Simulation summary

Q: What does MACE-MPA-0 (machine-learned potential) give for half-Heusler MnPtSb (remark: without LO-TO splitting)?
A: The top zone-centre optical mode is 167 cm^-1.

Task: estimate the DFT-PBE result for wurtzite InAs (remark: doubtful).
Answer: elastic stiffness c44 19.87 GPa, isotropic Poisson ratio (VRH) 0.290, empirically predicted hardness H_V 3.568 GPa, polycrystalline longitudinal elastic wave velocity v_l 3.892 km s⁻¹, transverse sound velocity v_t of the polycrystalline aggregate 2.116 km s⁻¹ and Debye temperature derived from elastic moduli 226.6 K
When InAs (F-43m) is measured, the Poisson's ratio is 0.28 (polycrystal), the longitudinal speed of sound is 4.35 km/s, the transverse speed of sound is 2.35 km/s and the Debye temperature is 249 K (bulk value). When InAs (sphalerite, F-43m) is measured, the Vickers hardness is 3.3 GPa.

Q: What does PET-OMat-S (machine-learned potential) give for AlSb (at 1.5 GPa) (remark: without LO-TO splitting)?
A: The top zone-centre optical mode is 315 cm^-1.
In the lab, AlSb (F-43m) at ambient pressure shows a highest zone-centre phonon of 319 cm⁻¹ (infrared reststrahlen reflectivity).

Q: What does DFT (LDA) give for CuAl5 [R-3c]?
A: The calculated band gap is 0.00 eV.

Task: estimate the DFT-PBE result for PbCdF4 [P4/mmm].
Answer: a 4.027 angstrom, unit-cell edge length c 5.822 angstrom, mass per unit volume 6.958 g cm⁻³, ⟨d_NN⟩ 2.444 angstrom, minimum distance from Cd to its nearest neighbors 2.422 angstrom and longest Cd–X distance (X = first-shell neighbor) 2.422 angstrom

Task: estimate the DFT-r2SCAN result for InAlAsSb [Pmm2] (at 2 GPa).
Answer: electronic DOS in a window of about ±0.2 eV centered on the Fermi energy 0.358 states/eV per atom

Q: What does DFT-PBE give for rock-salt VC [Fm-3m] (at 12 GPa)?
A: The electronic DOS in a window of about ±0.2 eV centered on the Fermi energy is 0.536 states/eV per atom and the Fermi velocity averaged over the Fermi surface is 4.860 10⁵ m/s.

Task: estimate the DFT-PBE result for cubic CdF2 (+2.4% biaxial strain in the (111) plane, other dimensions held).
Answer: E(ε) − E(0) 7.836 meV/atom and average in-plane stress (σ_xx + σ_yy)/2 (tensile > 0) 4.147 GPa

Q: What does DFT-PBE give for ordered Sc0.5Al0.5N [P3m1]?
A: The total (electronic + ionic) dielectric constant is 11.9.

Task: estimate the DFT-r2SCAN result for Cs4Au6S5 [P31m].
Answer: a 10.39 angstrom, unit-cell edge length c 5.366 angstrom, mass per unit volume 6.201 g cm⁻³, ⟨d_NN⟩ 2.647 angstrom, minimum distance from Au to its nearest neighbors 2.310 angstrom and longest Au–X distance (X = first-shell neighbor) 2.321 angstrom
As measured, it has a = 10.243, c = 5.29 Å (diffraction).

Task: estimate the vdW-DF-C09 result for TiSi4C5 [I-4m2].
Answer: calculated direct gap E_g,dir 1.030 eV

Q: What does PET-OMat-S (machine-learned potential) give for Sb3AgSn [Cm]?
A: The average volume per atom is 25.8 A^3/atom.